With HSE06@PBE, we obtain for SnGeO4 [P2_1/c, monoclinic] (under biaxial strain of -0.5% in the (001) plane) a computed bandgap energy of 2.5 eV.
With SCAN, we obtain for delta-AuSn [P63/mmc] a volume of 22 Å³ per atom. Experimentally, it has a volume of 22.35 Å³/atom (diffraction).
Calculations on Hf2ZrTi2N5 [Imm2, orthorhombic] (under biaxial strain of +2% in the (001) plane) with PET-OMAD-S (machine-learned potential) yield a volume of 11 Å³ per atom.
With DFT-PBEsol, we obtain for HfSnS3Se [P3m1, trigonal] a harmonic mean of the directional hole effective masses of 0.301 m0.
With MACE-MPA-0 (machine-learned potential), we obtain for Mg2GaIn3O8 [R-3m, rhombohedral] a volume of 13 Å³ per atom.
Calculations on In2ZnGe [Cmcm, orthorhombic] (lattice fixed to that of Na2ZnGe) with DFT-PBE yield a computed bandgap energy of 0.0 eV.
Calculations on trigermanium tetranitride [I-43d, cubic] (ε_[110] = -2.4%, uniaxial) with DFT-PBEsol yield a strain energy of 5.352 meV per atom and a longitudinal stress in uniaxial tension (+) or compression (−) of -6.088 GPa.
With DFT-PBEsol, we obtain for CsRbClI [P4mm, tetragonal] (under biaxial strain of -2.4% in the (001) plane) a minimum optical phonon frequency ω_min at the Γ point (imaginary modes negative) of 23.55 cm-1, a mean high-frequency relative permittivity of 2.634, a direction-averaged n(0) of 1.623 and an optical anisotropy Δn (ne − no) of -0.028.
With DFT-PBE, we obtain for Au2In3Sb [R3m, rhombohedral] (under biaxial strain of -2.25% in the (0001) plane) a volume of 26 Å³ per atom.
With PET-OMAD-S (machine-learned potential), we obtain for Cd2Zn2SeTe3 [R3m, rhombohedral] a volume of 30 Å³ per atom.
With RPBE, we obtain for Ni5Pd [P-3m1, trigonal] a net spin moment of 0.6 μ_B/atom.
With DFT-PBE, we obtain for Ba2ZnBi2 [Ibam, orthorhombic] (under biaxial strain of -1.5% in the (010) plane) a unit-cell parameter a of 7.270 angstrom, a lattice parameter b of 14.62 angstrom, a lattice parameter c of 7.087 angstrom, a theoretical density of 6.682 g/cc, a mean NN distance of 3.083 angstrom and a smallest first-neighbour distance of zinc of 2.878 angstrom. Experiment gives Ba2ZnBi2 (Ibam) a = 7.28, b = 14.325, c = 7.089 Å (200 K, diffraction, on the paper's own axes).
Calculations on InGaSb2 [P3m1] with r2SCAN+D3(BJ) yield a volume of 31 Å³ per atom.
With PET-OMat-S (machine-learned potential), we obtain for MnOsPtGa [R3m, rhombohedral] (ε_[0001] = +4.5%, uniaxial) a strain energy of 21.03 meV per atom and a longitudinal stress in uniaxial tension (+) or compression (−) of 9.764 GPa.
Calculations on Cs2AuInBr6 [I4/mmm, tetragonal] with optB88-vdW (remark: doubtful: the gap is so narrow that the bands may be inverted) yield an average electron effective mass of 0.32 m0.
With PBE+D3, we obtain for MgAl2N2 [R-3m] a harmonic mean of the directional hole effective masses of 0.676 m0.
Calculations on TiSn3Se8 [P-3m1, trigonal] with MACE-MPA-0+D3(BJ) (machine-learned potential) yield a c44 of 7.75 GPa and a Voigt-Reuss-Hill Poisson ratio ν_VRH of 0.216.
Calculations on alpha-aluminum orthoarsenate with DFT-PBE (remark: doubtful) yield a harmonic mean of the directional hole effective masses of 4.019 m0.
With DFT-PBE, we obtain for wurtzite aluminium antimonide (under biaxial strain of +2.4% in the (0001) plane) a strain energy of 11.64 meV per atom and an avg. in-plane stress (+ = tension) of 2.502 GPa.
Calculations on Al2CS [R-3m, rhombohedral] (ε_[1-100] = -1%, uniaxial) with DFT-PBE yield a density of states within about 0.2 eV of the Fermi energy of 0.038 states/eV per atom, a strain energy of 1.311 meV per atom and a longitudinal stress in uniaxial tension (+) or compression (−) of -3.390 GPa.
Calculations on PtNi5 [C2/m] with EAM (force field) yield a minimum optical phonon frequency ω_min at the Γ point (imaginary modes negative) of 113.2 cm-1.
With SevenNet-0 (machine-learned potential), we obtain for SnSrTi2O6 [Fm-3m] a bulk modulus B of 168 GPa.
With PBE+D3(BJ), we obtain for Au [Fm-3m] (-2.25% biaxial strain in the (001) plane) a volume of 17 Å³ per atom. Experimentally, unstrained Au (Fm-3m) has a volume of 16.88 Å³/atom (293 K, diffraction).
With PET-OMat-S (machine-learned potential), we obtain for MgSiN2 [P-6m2] a ΔHf of -0.5 eV atom⁻¹.
Calculations on RuNiGa2 [P4/mmm, tetragonal] (sheared by +3% between the [100] and [001] axes) with DFT-r2SCAN yield a N(EF) of 0.305 states/eV per atom and a Fermi velocity averaged over the Fermi surface of 5.954 10⁵ m/s.
With rev-vdW-DF2, we obtain for hexagonal boron nitride (under biaxial strain of -1% in the (0001) plane) a computed smallest direct gap of 3.611 eV. Measurements on BN (hexagonal (layered), P63/mmc) find a smallest direct gap of 6.42 eV (film, 300 K, photocurrent excitation spectroscopy).
Calculations on SiGe5N8 [Pm] (+1.5% biaxial strain in the (001) plane) with DFT (LDA) yield an average electron effective mass of 0.30 m0.
With r2SCAN+SOC, we obtain for GeZrN2 [P-6m2, hexagonal] (remark: doubtful) a density of states within about 0.2 eV of the Fermi energy of 0.192 states/eV per atom and a Fermi velocity averaged over the Fermi surface of 2.694 10⁵ m/s.
Calculations on dialuminum tritelluride [R3, rhombohedral] (sheared by +4.5% between the [1-100] and [0001] axes) with HSE06@PBE yield a computed bandgap energy of 1.3 eV. When unstrained Al2Te3 (phase not stated) is measured, the band gap is 2.4 eV.
With DFT-PBE, we obtain for cupric sulfide [P4_2/mmc, tetragonal] a unit-cell parameter a of 3.500 angstrom, a lattice parameter c of 5.998 angstrom, a theoretical density of 4.320 g/cc, a mean NN distance of 2.305 angstrom, a smallest first-neighbour distance of copper of 2.305 angstrom and a longest Cu–neighbour distance in the first coordination sphere of 2.305 angstrom. In experiments on CuS (P63/mmc), the density is 4.6 g/cm³ (288 to 298 K).
With DFT-PBEsol, we obtain for BaSrF4 [P4/nmm] (+0.5% biaxial strain in the (001) plane) a unit-cell parameter a of 4.217 angstrom, a lattice parameter c of 11.92 angstrom, a theoretical density of 4.714 g/cc, a mean NN distance of 2.567 angstrom, a smallest first-neighbour distance of strontium of 2.533 angstrom and a longest Sr–neighbour distance in the first coordination sphere of 2.538 angstrom.
With DFT-PBEsol, we obtain for Pt3CoNi8 [Pmmm] (on the lattice of Fe3CoNi8) a computed bandgap energy of 0.0 eV.